Simulation summary

Task: estimate the r2SCAN+rVV10 result for rhombohedral In6Se3S2 [R-3m].
Answer: bulk modulus B 43 GPa

Q: What does r2SCAN+rVV10 give for tetragonal PtRu2Nb [P4/mmm]?
A: The bulk modulus B is 300 GPa.

Task: estimate the r²SCAN result for Bi3VO7 [P-1].
Answer: bulk modulus B 36 GPa

Q: What does r2SCAN+rVV10 give for BaLu2O4 [Pnma]?
A: The bulk modulus B is 139 GPa.

Task: estimate the r²SCAN result for cubic disodium tungstate (Na2WO4) [Fd-3m].
Answer: bulk modulus B 60 GPa

Task: estimate the r2SCAN+rVV10 result for hexagonal Al5Ca3Sr4 [P63/mmc].
Answer: bulk modulus B 23 GPa

Task: estimate the r²SCAN result for tetragonal CdBeGe2P4 [I-4].
Answer: bulk modulus B 82 GPa

Task: estimate the r2SCAN+rVV10 result for hexagonal PbHf4C3 [P63/mmc].
Answer: bulk modulus B 181 GPa

Task: estimate the r²SCAN result for orthorhombic GaCu2La2 [Immm].
Answer: bulk modulus B 64 GPa

Task: estimate the r²SCAN result for monoclinic BiTl3Te [P21/m].
Answer: bulk modulus B 19 GPa

Task: estimate the r2SCAN+rVV10 result for orthorhombic rubidium pentasulfide (Rb2S5) [P212121].
Answer: bulk modulus B 16 GPa

Q: What does r²SCAN give for marcasite-type nickel diantimonide?
A: The bulk modulus B is 96 GPa.

Q: What does r²SCAN give for cubic Zn3Ni2Si [Fd-3m]?
A: The bulk modulus B is 153 GPa.

Task: estimate the r2SCAN+rVV10 result for Cs2Y2Sb2Se9 [C2/m].
Answer: bulk modulus B 28 GPa

Q: What does r²SCAN give for monoclinic Fe10LuSi2 [C2/m]?
A: The bulk modulus B is 136 GPa.

Task: estimate the r²SCAN result for hexagonal Hg3Dy [P63/mmc].
Answer: bulk modulus B 71 GPa

Q: What does r²SCAN give for tetragonal Al2PtNi [P4/mmm]?
A: The bulk modulus B is 190 GPa.

Q: What does r2SCAN+rVV10 give for monoclinic CdAg2SiTe2Se2 [C2]?
A: The bulk modulus B is 45 GPa.

Task: estimate the GGA-PBEsol result for tetragonal CuMg3Sc4 [P4/mmm].
Answer: bulk modulus B 56 GPa

Q: What does r²SCAN give for trigonal AlCo2Si2 [P-3m1]?
A: The bulk modulus B is 197 GPa.

Task: estimate the r²SCAN result for hexagonal Al5Ba3 [P63/mmc].
Answer: bulk modulus B 36 GPa

Task: estimate the r2SCAN+U+rVV10 result for monoclinic VTcOF5·4H2O [P21].
Answer: bulk modulus B 40 GPa

Q: What does r²SCAN give for trigonal Hf2CaN3 [P-3m1]?
A: The bulk modulus B is 209 GPa.

Q: What does r²SCAN give for NaCaAlSi2O7 [Cmm2]?
A: The bulk modulus B is 90 GPa.

Measurements on CuGaSe2 (I-42d) find a bulk modulus of 71 GPa (chalcopyrite).
Q: What does r2SCAN+rVV10 give for chalcopyrite copper gallium selenide?
A: The bulk modulus B is 73 GPa.

Q: What does r²SCAN give for hexagonal AlTi4SiN2 [P-6m2]?
A: The bulk modulus B is 178 GPa.

Q: What does r2SCAN+rVV10 give for rhombohedral ScRbS2 [R-3m]?
A: The bulk modulus B is 55 GPa.

Q: What does r²SCAN give for rhombohedral Cu8PdSc3 [R-3m]?
A: The bulk modulus B is 130 GPa.

Q: What does r²SCAN give for trigonal Sc2La2O [P-3m1]?
A: The bulk modulus B is 45 GPa.

Q: What does r²SCAN give for orthorhombic lead palladium oxide (PbPdO2) [Imma]?
A: The bulk modulus B is 96 GPa.

In experiments on GaTe (C2/m), the bulk modulus is 30 GPa (lattice constants under pressure).
Task: estimate the r²SCAN result for rock-salt GaTe [Fm-3m].
Answer: bulk modulus B 54 GPa

Task: estimate the r²SCAN result for monoclinic ordered SrIn0.5Al1.5 [Cm].
Answer: bulk modulus B 46 GPa